Simulation summary

Crystal  Symmetry  Case  Theory  Remark  Result  observed
Cs₃GaO₃  No. 12  -  DFT-PBEsol  -  density 5.397 g/cm³; mean distance to the nearest neighbour 2.309 Å; lattice constant a 7.628 Å; lattice constant b 12.00 Å; lattice constant c 7.206 Å; β of the conventional cell 105.5 °  -
ZnC₂Se₂  No. 7  at 2 GPa  PET-MAD-S 1.6 (machine-learned potential)  -  volume 15.2 Å³ per atom  -
ordered GeS₀.₅Se₀.₅  No. 166  -  DFT (LDA)  -  bulk modulus 73 GPa  -
IrPt₃Al₄  No. 6  -  PET-OMat-S (machine-learned potential)  -  shear modulus (Hill average) 45.83 GPa; Young's modulus (Hill average) 123.8 GPa  -
AlWMo₂  No. 10  +1.6% biaxial strain in the (100) plane  EAM (force field)  -  energy relative to the unstrained cell 8.665 meV/atom; mean in-plane stress, positive in tension 5.236 GPa  -
Ba₂H₃NO₆  No. 189  +2% uniaxial strain along [0001], other dimensions held  DFT-PBEsol  -  lowest optical phonon at the zone centre (negative if imaginary) -42.26 cm⁻¹; mean electronic relative permittivity 2.954; long-wavelength refractive index (mean over directions) 1.719; birefringence (extraordinary less ordinary index) -0.046  unstrained Ba2H3NO6 (P-62m): size of the birefringence 0.08 (at 589.6 nm, retardation in a polarizing microscope)
Pb₂SnTiO₆  No. 99  -  DFT-PBEsol  -  hole mass (harmonic mean over directions) 0.577 m_e; shear modulus (Hill average) 53.13 GPa; Young's modulus (Hill average) 139.0 GPa; energy relative to the P21/c structure -9.13 meV/atom  -
ordered Sn₀.₂₅Ge₀.₅Si₀.₂₅O₂  No. 12  +1% biaxial strain in the (001) plane  DFT-PBEsol  -  mean electron effective mass 0.25 electron masses  -
PbSn3O4  -  sheet  PW91  doubtful  electron affinity 2.08 eV  -
GaBPSb  No. 25  -  PET-OMAD-S (machine-learned potential)  doubtful: it relaxed to a cell whose proportions differ from the given one's by over 8%; without LO-TO splitting  highest zone-center phonon frequency 594 cm⁻¹  -
ScInAl₄N₆  No. 8  +3% biaxial strain in the (001) plane, other dimensions held  DFT-PBE  -  computed smallest direct gap 2.301 eV  -
rock-salt ZnO  No. 225  -0.5% biaxial strain in the (001) plane  PET-MAD-S 1.6+D3(BJ) (machine-learned potential)  without LO-TO splitting  highest zone-center phonon frequency 286 cm⁻¹  ZnO (P63mc): highest zone-centre phonon 552 cm⁻¹ (the silent B1 mode, at 10 K, by inelastic neutron scattering, on a single crystal)